NaCl-type MgTe, biaxially strained by +1.5% in the (001) plane by LDA -> volume 25.5 Å³/atom; vs experiment: unstrained MgTe (P63mc): volume 32.42 Å³/atom (diffraction)
Pt<sub>4</sub>Si<sub>3</sub>Ge (Pm, #6) by GGA-PBEsol -> theoretical band gap 0.00 eV
TaVGa<sub>2</sub> (Pm, #6) by GGA-PBEsol -> density of states within about 0.4 eV of the Fermi level 0.465 states/eV per atom, highest zone-centre vibration of the computed cell 315.7 cm⁻¹
CsGaCdBr6 (P312) by GGA-PBEsol -> bulk modulus 15 GPa
ScVO<sub>4</sub> (P2/c, #13) by r²SCAN (remark: without LO-TO splitting) -> highest zone-center phonon frequency 864 cm-1; vs experiment: ScVO4 (I41/a): highest zone-centre phonon 826.1 cm⁻¹ (powder, Raman)
Ba<sub>2</sub>Zn<sub>3</sub>Si (P-6m2, #187) by r2SCAN+SOC -> volume 27.7 Å³/atom
GeSiO<sub>4</sub> (Cmmm, #65), biaxially strained by +1.6% in the (010) plane by r²SCAN -> theoretical band gap 3.56 eV
Ti<sub>5</sub>Re<sub>3</sub> (P4/mmm, #123) by LDA -> volume 14.9 Å³/atom
ScZnRhO<sub>4</sub> (Imma, #74), biaxially strained by +1.5% in the (100) plane, cell otherwise fixed by r²SCAN -> energy relative to the unstrained cell 6.005 meV/atom, mean in-plane stress, positive in tension 5.479 GPa
Nb<sub>2</sub>WAlC<sub>2</sub> (P6<sub>3</sub>mc, #186) by HSE -> density of states within about 0.4 eV of the Fermi level 0.336 states/eV per atom
BeCd<sub>2</sub>Te<sub>3</sub> (P3m1, #156), biaxially strained by -2.4% in the (0001) plane by r²SCAN -> lattice constant a 4.307 Å, lattice constant c 22.37 Å, density 5.698 g/cm³, mean distance to the nearest neighbour 2.626 Å, shortest distance from Cd to its first shell of neighbours 2.769 Å, longest distance from Cd to its first shell of neighbours 2.804 Å
Ti<sub>3</sub>AlN<sub>2</sub> MAX phase by GGA-PBEsol -> elastic constant C33 340.2 GPa, elastic constant C44 145.3 GPa, Poisson's ratio (Hill average) 0.213, longitudinal speed of sound in a polycrystal 8.855 km/s, transverse speed of sound in a polycrystal 5.346 km/s, elastic Debye temperature 775.9 K
GaAl<sub>2</sub>P<sub>3</sub> (I-4m2, #119), +2.4% strain along [001], no Poisson relaxation by SOGGA -> theoretical smallest direct gap 1.742 eV
In<sub>3</sub>GaTe<sub>4</sub> (Cmcm, #63) by GGA-PBEsol -> volume 29.7 Å³/atom
BaIrF<sub>6</sub> (R-3m, #166), biaxially strained by +0.75% in the (11-20) plane by r²SCAN (remark: doubtful: the cells may be in different spin or electronic states, so their differences needn't come from the stated change) -> strain normal to the (11-20) plane -0.979 %
MgZnHg4Se4Te2 (Cm), at 2 GPa by r²SCAN (remark: without LO-TO splitting) -> highest zone-center phonon frequency 284 cm-1